Formula	Symmetry	experimental value	Functional	Cell volume per atom [A^3/atom]
alpha-silver orthovanadate	-	volume = 14.58 Å³/atom (100 K, diffraction)	r2SCAN+rVV10	14
Ga4TiO8	C2/m	-	r2SCANh	11
AlPd₂Ba	Pmmn, #59	-	r2SCAN	24
Tl₃F₅	Pnma, #62	-	r2SCAN0	17
Cu₃GdBa₂O₆	P4/mmm, #123	-	r2SCAN+U	15
Al₂Ti₅C₃ MAX phase	-	-	r2SCAN	13
Dy₂O₅C	Cmcm, #63	-	r2SCAN	12
SnCdAg₂Te₃S	P1, #1	-	r2SCAN	31
Cs₂Te₅	Cmcm, #63	-	HSEsol	41
PdLaSbO₆	P312, #149	-	r2SCAN	14
Zr5AgSb3	P63/mcm	-	r2SCAN	21
Ti4BN3	Cmcm	-	r2SCAN	10